First-principles data

* Cs(H3PO4)(H2PO4) (#14): r²SCAN cell volume per atom 12.5 Å^3/atom; vs experiment: Cs(H3PO4)(H2PO4) (P-1): volume = 12.22 Å³/atom (diffraction)
* Nb4Fe2C (#227): r²SCAN cell volume per atom 14.5 Å^3/atom
* C10H18I2O4Sn (#15): r2SCAN+rVV10 cell volume per atom 11.5 Å^3/atom
* K2MnAuBr6 (#87): r2SCAN+U+rVV10 cell volume per atom 29.7 Å^3/atom
* Ca2Pd2ZnAl (Ibam): r²SCAN cell volume per atom 21.1 Å^3/atom
* Pd4Zn3Al2 (#12): r²SCAN cell volume per atom 14.1 Å^3/atom
* Pd5Bi4 (#87): r²SCAN cell volume per atom 23.0 Å^3/atom
* AlCrSe3 (#36): r2SCAN+rVV10 cell volume per atom 22.4 Å^3/atom
* Ce4PaP5 (#87): r²SCAN cell volume per atom 25.1 Å^3/atom
* BaPt2Ga2 (Fddd): r²SCAN cell volume per atom 23.1 Å^3/atom
* TlAg2CuF6 (#2): r2SCAN+U cell volume per atom 14.5 Å^3/atom
* Rb5AgAs2 (#194): r2SCAN+rVV10 cell volume per atom 38.1 Å^3/atom
* La3Cu2Sn7 (#65): r²SCAN cell volume per atom 25.6 Å^3/atom
* IrPt2Cu (#166): r²SCAN cell volume per atom 14.2 Å^3/atom
* CaAg3In2 (#12): r²SCAN cell volume per atom 22.0 Å^3/atom
* CsRbVSe3 (#12): r2SCAN+rVV10 cell volume per atom 34.6 Å^3/atom